At the vdW-DF-C09 level, the (010) facet of HfVSi4 (Amm2) (7.1 Å thick layer) shows a workfunction of 4.4 eV. At the PET-MAD-S 1.6 (machine-learned potential) level, the (110) facet of AlScGaN3 (I4mm) (4.3 Å thick layer) shows a surface energy per unit area of 1.2 J/m^2. According to MACE-MPA-0 (machine-learned potential), the (100) facet of niobium monoarsenide (I4_1md) (5.2 Å thick layer) has a surface energy per unit area of 2.1 J/m^2. At the LAK level, an oxygen dopant on a carbon site (next to 6 Ta) in HfTaAlC (P-3m1) (1 out of 8) (remark: doubtful: it includes the strain energy of another functional's geometry) shows an energy of substitution of -0.5 eV. According to r²SCAN, the (001) facet of CoCu2 (I4/mmm) (22.0 Å thick layer) has a computed band gap of 0.0 eV. At the GGA-PBEsol level, the (11-20) facet of InGaPSb (P3m1) (4.2 Å thick layer) shows a VBM depth below vacuum of 5.3 eV. According to MACE-MPA-0+D3(BJ) (machine-learned potential), a nanosheet of Sn4S5Se3 (P3m1) (number of layers: 1) has an enthalpy of formation of -0.4 eV atom⁻¹. At the GGA-PBE level, a gallium dopant on a silicon site (next to 3 Ge and 1 Si) in Si5Ge3 (P-43m) (1 out of 20) (remark: doubtful) shows an energy of substitution of 0.2 eV. At the r²SCAN+SOC level, the (110) facet of LaPtGe (I4_1md) (6.0 Å thick layer) (remark: doubtful: it includes the strain energy of another functional's geometry) shows a surface energy per unit area of 1.1 J/m^2. At the rSCAN level, MgGa2SnN4 (Pm) shows a computed band gap of 1.3 eV. According to GGA-PBEsol, the (101) facet of CuAl2-type Zr2Fe (6.3 Å thick layer) has a workfunction of 3.9 eV. According to HSE06@PBE, the (001) facet of bismuth orthoarsenate (I4_1/a) (11.9 Å thick layer) has a VBM depth below vacuum of 8.3 eV. At the GGA-PBEsol level, hafnium(III) nitride (P6_3/mmc) shows a near-Fermi-level density of states (DOS, window half-width ≈ 0.2 eV) of 0.266 states/eV per atom and an average Fermi velocity of 6.531 10⁵ m/s. According to r²SCAN+SOC, PdPb2 (I4/mcm) has a near-Fermi-level density of states (DOS, window half-width ≈ 0.2 eV) of 0.510 states/eV per atom. According to GGA-PBE, a niobium dopant on a zirconium site (site 2 of 2) in ZrTiSi2 (Pmc2_1) (12.5% Nb-doped) has a near-Fermi-level density of states (DOS, window half-width ≈ 0.4 eV) of 0.391 states/eV per atom. According to PBE+D3(BJ), a nanosheet of silicon ditelluride (P-3m1) (number of layers: 1) has a cleaving energy of 0.4 J/m^2. According to GGA-PBEsol, Cu substituting for Ni in PtNiGe (Pmmn) (8.33% Cu) has a lattice parameter a of 2.799 Å, a lattice constant b of 3.707 Å, a c-axis length of 7.936 Å, an avg. dopant–NN distance (13 neighbors) of 2.659 Å and a lattice volume change on a per-atom basis of 0.395 %. At the r²SCAN+rVV10 level, the (100) facet of In5PAs4 (I-4) (19.1 Å thick layer) (remark: doubtful: it includes the strain energy of another functional's geometry) shows a surface energy per unit area of 1.0 J/m^2. According to GGA-PBEsol, a molybdenum dopant on a zirconium site in ZrTi2N3 (I4/mmm) (1 out of 5) has an energy of substitution of 2.7 eV. At the vdW-DF-cx level, a sheet of GeSb2STe3 (R3m) (1 layer) shows an enthalpy of formation of -0.1 eV atom⁻¹. According to HSE06@PBE, Li3AuS2 (Ibam) has a computed band gap of 2.6 eV. According to PBE+rVV10L, a bismuth dopant on a tellurium site (next to 3 Ta) in ScTaSe2Te2 (P3m1) (12.5% Bi-doped) has a near-Fermi-level density of states (DOS, window half-width ≈ 0.4 eV) of 0.507 states/eV per atom. At the r²SCAN+D3(BJ) level, a sheet of Sb4Se3Te3 (Pm) (1 layer) shows a cleaving energy of 0.3 J/m^2. According to HSE06@PBE, a nanosheet of diantimony tritelluride (Pnma) (number of layers: 1) has an EA of 3.8 eV. At the revPBE level, fluorite-type platinum dialuminide shows an enthalpy of formation of -0.8 eV atom⁻¹. As measured, it has a formation enthalpy of -252 kJ/mol, or -0.8706 eV/atom (quoted from the de Boer and Pretorius compilations). At the PBE+D3(BJ)-ATM level, the (11-20) facet of wurtzite aluminium arsenide (8.0 Å thick layer) shows a VBM depth below vacuum of 5.5 eV. When AlAs (F-43m) is measured, the ionisation energy is 6 eV. At the SevenNet-l3i5 (machine-learned potential) level, Ni9Al2Ge (P-3m1) shows an isotropic shear modulus μ (Hill approximation) of 76.03 GPa, a VRH-averaged elastic modulus E of 202.1 GPa, a c11 of 321.0 GPa, a c12 of 147.8 GPa, a c13 of 124.8 GPa and a c33 of 334.1 GPa. At the GGA-PBEsol level, a neutral missing antimony atom (site 2 of 2) in GST225 (Cm) (relative to the pure elements, supercell of 36 atoms) (remark: doubtful: it includes the strain energy of another functional's geometry) shows a defect formation energy of 1.6 eV. At the PBE+D3(BJ) level, a nanosheet of CaMg2I6 (C2/m) (2L) shows an EA of 2.8 eV. At the HSE level, a nanosheet of Bi4SeTe5 (P2/m) (2L) shows a VBM depth below vacuum of 5.3 eV. According to GGA-PBE, a thin (111)-oriented layer of NiTi2 (thickness ~10 Å, Ta replacing the outermost Ti atoms) has a mean nearest-neighbor separation of 2.506 Å, a distance between the outermost atomic planes of 8.273 Å and a distance from a substituted site to the nearest host atom in the film of 2.479 Å. According to GGA-PBEsol, an iron dopant on a titanium site in rhombohedral barium metatitanate (R3m) (1 out of 7) has a lattice parameter a of 5.638 Å, a c-axis length of 6.936 Å, an avg. dopant–NN distance (3 neighbors) of 1.863 Å and a lattice volume change on a per-atom basis of -0.492 %.